Calculated properties

Crystal	Space group	System	Functional	Remark	Result	experimental value
ScAu4Al	#216	-	r2SCAN meta-GGA	-	density of states within about 0.2 eV of the Fermi level 0.235 states/eV per atom	-
TiHf2V	#216	-	r2SCAN meta-GGA	doubtful	density of states within about 0.2 eV of the Fermi level 0.690 states/eV per atom; mean Fermi velocity 3.450 10⁵ m/s; spin polarisation near the Fermi level -46.84 %; largest spin moment on one atom 2.608 μB; Drude plasma energy (mean over directions) 3.531 eV; resistivity times mean free path, ρλ (mean over directions) 15.58 10⁻¹⁶ Ω m²	-
KLu2FeS6	#148	-	DFT (PBEsol)	-	density of states within about 0.2 eV of the Fermi level 0.655 states/eV per atom; spin polarisation near the Fermi level -42.74 %; largest spin moment on one atom 1.873 μB	-
In5P2Bi3	#119	-	AM05	-	density of states within about 0.2 eV of the Fermi level 0.068 states/eV per atom	-
Ti6CuPd	#200	-	DFT (PBEsol)	-	density of states within about 0.2 eV of the Fermi level 1.297 states/eV per atom; shear modulus (Hill average) 48.21 GPa; Young's modulus (Hill average) 129.8 GPa; elastic constant C11 229.6 GPa; elastic constant C12 95.89 GPa; elastic constant C44 38.66 GPa	-
Zr3TaC2N2	#166	(0001) plane strained biaxially by -3%	r2SCAN meta-GGA	-	density of states within about 0.2 eV of the Fermi level 0.286 states/eV per atom; energy relative to the unstrained cell 37.73 meV/atom; mean in-plane stress, positive in tension -17.36 GPa	-
ZnTi	#187	-	r²SCAN+rVV10	-	density of states within about 0.2 eV of the Fermi level 0.815 states/eV per atom	-
RuO2	P42/mnm	+1% biaxial strain in the (110) plane	DFT-LDA	-	density of states within about 0.2 eV of the Fermi level 0.588 states/eV per atom; energy relative to the unstrained cell 4.382 meV/atom; mean in-plane stress, positive in tension 7.240 GPa	-
Ti2NbMoAl4	#47	-	r2SCAN meta-GGA	-	density of states within about 0.2 eV of the Fermi level 0.503 states/eV per atom	-
In2GaAs2Sb	#156	-0.8% [0001] uniaxial strain	DFT (PBEsol)	-	density of states within about 0.2 eV of the Fermi level 0.067 states/eV per atom; energy relative to the unstrained cell 0.505 meV/atom; uniaxial stress, positive in tension -0.713 GPa	-
CuSnSeS2	C2/m	-	r2SCAN meta-GGA	-	density of states within about 0.2 eV of the Fermi level 0.447 states/eV per atom	-
W2IrPt	#25	-	r2SCAN meta-GGA	-	density of states within about 0.2 eV of the Fermi level 0.448 states/eV per atom; mean Fermi velocity 5.873 10⁵ m/s; Drude plasma energy (mean over directions) 5.502 eV; resistivity times mean free path, ρλ (mean over directions) 10.39 10⁻¹⁶ Ω m²	-
dinickel boride	#140	(001) plane strained biaxially by -2%	WC	-	density of states within about 0.2 eV of the Fermi level 0.556 states/eV per atom	-
BaMnGe	P4/nmm	-3% biaxial strain in the (100) plane	WC	-	density of states within about 0.2 eV of the Fermi level 1.018 states/eV per atom; spin polarisation near the Fermi level -36.92 %; largest spin moment on one atom 3.370 μB	unstrained BaMnGe (P4/nmm): ordered moment = 3.7 μB (powder, for Mn, neutron diffraction)
NiSnTe2	#166	-	WC	-	density of states within about 0.2 eV of the Fermi level 0.682 states/eV per atom; mean Fermi velocity 6.719 10⁵ m/s	-
D03 triiron aluminide	-	-	HSE06 hybrid DFT	-	density of states within about 0.2 eV of the Fermi level 0.531 states/eV per atom; spin polarisation near the Fermi level -57.17 %; largest spin moment on one atom 3.115 μB	ordered moment = 2.16 μB (DO3, for Fe, 298 K, Fe_II site (8 Fe neighbours), spin moment, neutron diffraction)
Ca3CoC4	C2/m	+1% biaxial strain in the (100) plane	r2SCAN meta-GGA	-	density of states within about 0.2 eV of the Fermi level 0.299 states/eV per atom; energy relative to the unstrained cell 0.819 meV/atom; mean in-plane stress, positive in tension 0.817 GPa	-
Mo4ZnInC2	#187	-	optB88-vdW	-	density of states within about 0.2 eV of the Fermi level 0.583 states/eV per atom	-
WMoSiGe3	Amm2	-	optB86b-vdW	-	density of states within about 0.2 eV of the Fermi level 0.211 states/eV per atom	-
CaMgIn	P4/nmm	at 1 GPa	LDA (VWN)	-	density of states within about 0.2 eV of the Fermi level 0.460 states/eV per atom	-
Ni3In	Pm-3m	-1.2% uniaxial strain along [001]	AM05	-	density of states within about 0.2 eV of the Fermi level 1.079 states/eV per atom; mean Fermi velocity 2.247 10⁵ m/s; spin polarisation near the Fermi level -46.69 %; largest spin moment on one atom 0.256 μB	-
Hf2Si	I4/mcm	+2% uniaxial strain along [110]	rev-vdW-DF2	-	density of states within about 0.2 eV of the Fermi level 0.394 states/eV per atom; energy relative to the unstrained cell 4.989 meV/atom; uniaxial stress, positive in tension 4.310 GPa	-
CoAu2CuSn2	Immm	-	HSE06 hybrid DFT	not the ground state	density of states within about 0.2 eV of the Fermi level 0.309 states/eV per atom; spin polarisation near the Fermi level -15.52 %; largest spin moment on one atom 2.046 μB	-
ZrIn2Ga	#139	-	PBEsol+SOC	-	density of states within about 0.2 eV of the Fermi level 0.311 states/eV per atom; mean Fermi velocity 6.984 10⁵ m/s	-